First-principles data

[PBE0+SOC] NbIrSi in F-43m, cubic: cell volume per atom = 17 A^3/atom; vs measured: NbIrSi (Pnma): volume 14.76 Å³/atom (diffraction)